First-principles data

SevenNet-l3i5 (machine-learned potential) predicts that YAlS3 (yttrium aluminum sulfide) (R-3c) has a volume of 20 Å³ per atom.

GGA-PBEsol gives Cs2IrCl3I3 (R3m) a volume of 35 Å³ per atom.

CHGNet 0.3.0 (machine-learned potential) predicts that ordered Ge0.75Si0.25O2 (P2) has a volume of 9 Å³ per atom.

Experiment gives unstrained CuCl (F-43m) a volume of 19.90 Å³/atom (diffraction). GGA-PBEsol gives zinc-blende CuCl (under uniaxial strain of -1% in the [001] direction) a volume of 19 Å³ per atom.

GGA-PBEsol predicts that GeBiSbSe4 (I-4m2) has a volume of 26 Å³ per atom.

rev-vdW-DF2 predicts that MgPb3O4 (magnesium lead oxide) (I4mm) has a volume of 19 Å³ per atom.

r²SCAN predicts that ordered GeSe0.5Te0.5 (Cm) has a volume of 26 Å³ per atom.

When unstrained Ga2O3 (C2/m) is measured, the volume is 10.44 Å³/atom (273 K, diffraction). PET-OMat-S (machine-learned potential) gives β-Ga2O3 (under uniaxial strain of +4.5% in the [100] direction) a volume of 11 Å³ per atom.

As measured, Zr3Ni3Sb4 (I-43d) has a volume of 18.60 Å³/atom (295 K, diffraction). PET-OMAD-S (machine-learned potential) gives Zr3Ni3Sb4 (zirconium nickel antimonide) (I-43d) a volume of 18 Å³ per atom.

PET-OMat-S (machine-learned potential) predicts that the Rh-Ni-Cu compound Rh2NiCu (Cm) has a volume of 13 Å³ per atom.

MEAM (force field) predicts that Fe3Co (Cmmm) (+1.5% uniaxial strain along [001]) has a volume of 12 Å³ per atom.

GGA-PBEsol predicts that the Co-Pt-Ni compound Co2PtNi2 (R-3m) (biaxially strained by +1.6% in the (0001) plane) has a volume of 12 Å³ per atom.

In experiments on NdSe (Fm-3m), the volume is 24.25 Å³/atom (diffraction). MACE-MPA-0 (machine-learned potential) predicts that rock-salt NdSe (Fm-3m) has a volume of 27 Å³ per atom.

GGA-PBEsol gives Mg4STe3 (P-4m2) (+1.5% biaxial strain in the (001) plane) a volume of 30 Å³ per atom.

As measured, SiC (F-43m) at ambient pressure has a volume of 10.35 Å³/atom (diffraction). GGA-PBE predicts that 3C-SiC (under an applied pressure of 6 GPa) has a volume of 10 Å³ per atom.

GGA-PBEsol predicts that ordered Sn0.2Ge0.8Te (Cm) has a volume of 27 Å³ per atom.

GGA-PBEsol predicts that Ag9In2Bi (P2/m) has a volume of 18 Å³ per atom.

GGA-PBE predicts that ordered Ga0.5Al0.5P0.75As0.25 (Cm) (under uniaxial strain of +0.5% in the [001] direction) has a volume of 22 Å³ per atom.

GGA-PBEsol predicts that NbC2 (niobium carbide) (P6/mmm) has a volume of 9 Å³ per atom.

GGA-PBEsol predicts that Y2Sc3In2N7 (yttrium scandium indium nitride) (R3m) (biaxially strained by -0.5% in the (0001) plane) has a volume of 12 Å³ per atom.

PET-OMat-S (machine-learned potential) gives PbSnSeTe (R3m) a volume of 32 Å³ per atom.

PET-OMat-S (machine-learned potential) gives ordered Ba0.5Sr0.5ZrO3 (Imm2) (under an applied pressure of 16 GPa) a volume of 13 Å³ per atom.

PBE+U gives Mn3Fe4CdO12 (manganese iron cadmium oxide) (C2/m) a volume of 11 Å³ per atom.

MACE-MPA-0 (machine-learned potential) gives the Au-Ag-In compound AuAg9In2 (P4/mmm) (biaxially strained by -1.2% in the (100) plane) a volume of 19 Å³ per atom.